Computed values

formula & space group & functional & volume [Å³/atom] & measured \\
\hline
Nb$_6$MoRh & I4/mmm, no. 139 & r2SCAN meta-GGA & 17 & - \\
K12O3SI4 & Im-3m & r2SCAN+rVV10 & 32 & - \\
La$_4$BiAsSe$_2$ & P2/m, no. 10 & r2SCAN+rVV10 & 30 & - \\
Zr4ZnO2 & Cmcm & r2SCAN meta-GGA & 15 & - \\
Ti$_2$Ni$_3$Cu$_3$ & R32, no. 155 & r2SCAN meta-GGA & 12 & - \\
BiCu$_2$Br$_6$ & C2/m, no. 12 & r2SCAN+rVV10 & 30 & - \\
Ce$_2$Te$_4$O$_{11}$ & C2/c, no. 15 & r2SCAN+U & 16 & volume = 15.55 Å³/atom (diffraction) \\
Au$_7$ZnAl$_2$ & I4/mmm, no. 139 & r2SCAN meta-GGA & 18 & - \\
Ca$_4$ZrNb$_3$N$_8$ & R$\bar{3}$m, no. 166 & r2SCAN meta-GGA & 12 & - \\
Rb$_2$SnBr$_5$Cl & I4mm, no. 107 & r2SCAN+rVV10 & 32 & - \\
Sc5HfCu6 & Cmmm & r2SCAN meta-GGA & 17 & - \\
TaWB$_2$ & Amm2, no. 38 & r2SCAN meta-GGA & 11 & - \\